{"compound": "C18H18Cl2N2O2", "space_group": "P-1", "system": "-3% biaxial strain in the (010) plane, other dimensions held", "method": "HSE06+D3(BJ)", "theoretical minimum direct band gap [eV]": 3.775, "hole effective mass mh* harmonically averaged over directions [m0]": 2.482}
{"compound": "AuGaCl4", "space_group": "I-4", "method": "evGW0@r2SCAN", "theoretical minimum direct band gap [eV]": 4.685}
{"compound": "Hg4ZnSeTe4", "space_group": "I-4m2", "method": "HSE", "theoretical minimum direct band gap [eV]": 0.287}
{"compound": "IF5", "space_group": "Cmc21", "system": "+3% biaxial strain in the (001) plane", "method": "HSE06+D3", "theoretical minimum direct band gap [eV]": 6.624, "strain energy per atom [meV/atom]": 0.244, "mean in-plane stress (negative in compression) [GPa]": 0.359}
{"compound": "SrTa4O11", "space_group": "P6322", "system": "at 16 GPa", "method": "ωB97X", "theoretical minimum direct band gap [eV]": 10.63}
{"compound": "SrInAlS4", "space_group": "P4/nbm", "system": "on the lattice of SrGaAlS4", "method": "HSE", "theoretical minimum direct band gap [eV]": 4.083, "hole effective mass mh* harmonically averaged over directions [m0]": 1.356}
{"compound": "Ca2HfTiO6", "space_group": "I4/m", "system": "+2.4% uniaxial strain along [100]", "method": "GW (G₀W₀@r2SCAN)", "theoretical minimum direct band gap [eV]": 4.777}
{"compound": "Fe2TeSeS2", "space_group": "Pm", "system": "+3% biaxial strain in the (100) plane", "method": "HSE", "theoretical minimum direct band gap [eV]": 0.664}
{"compound": "Ga2AlN3", "space_group": "P3m1", "system": "+2% biaxial strain in the (0001) plane", "method": "GW (G₀W₀@HSE06)", "theoretical minimum direct band gap [eV]": 4.176, "measured": "Ga2AlN3 (alloy, P63mc): band gap = 4.09 eV (film, photoluminescence peak)"}
{"compound": "B7NAs6", "space_group": "I-4m2", "method": "r2SCAN+D3(BJ)", "theoretical minimum direct band gap [eV]": 0.529}
{"compound": "FePtSe4", "space_group": "P21/c", "method": "HSE", "remark": "doubtful: it relaxed to a cell whose proportions differ from the given one's by over 8%", "theoretical minimum direct band gap [eV]": 0.596}
{"compound": "ScGe2BiTe5", "space_group": "P3m1", "system": "-1% biaxial strain in the (0001) plane", "method": "TASK", "theoretical minimum direct band gap [eV]": 0.735}
{"compound": "C6H18AlCl3N2", "space_group": "Pnma", "method": "B1WC", "theoretical minimum direct band gap [eV]": 7.377}
{"compound": "CdZn6Se7", "space_group": "R3m", "system": "-0.75% biaxial strain in the (0001) plane", "method": "HSE", "theoretical minimum direct band gap [eV]": 1.899, "hole effective mass mh* harmonically averaged over directions [m0]": 0.450, "strain energy per atom [meV/atom]": 1.011, "mean in-plane stress (negative in compression) [GPa]": -0.909}
{"compound": "TiSeS4", "space_group": "P2/m", "system": "on the lattice of ZrSeS4", "method": "HSE06+D3", "theoretical minimum direct band gap [eV]": 1.096, "polycrystalline shear modulus in the Voigt-Reuss-Hill approximation [GPa]": 19.54, "VRH Young's modulus [GPa]": 43.98, "Voigt-Reuss-Hill Poisson ratio ν_VRH": 0.125}
{"compound": "digallium pentatelluride (Ga2Te5)", "space_group": "Cmc21", "system": "+1.6% uniaxial strain along [100]", "method": "GW (G₀W₀@r2SCAN)", "theoretical minimum direct band gap [eV]": 1.456, "measured": "Ga2Te5 (I4/m): smallest direct gap = 1.36 eV (film, optical absorption corrected for scattering)"}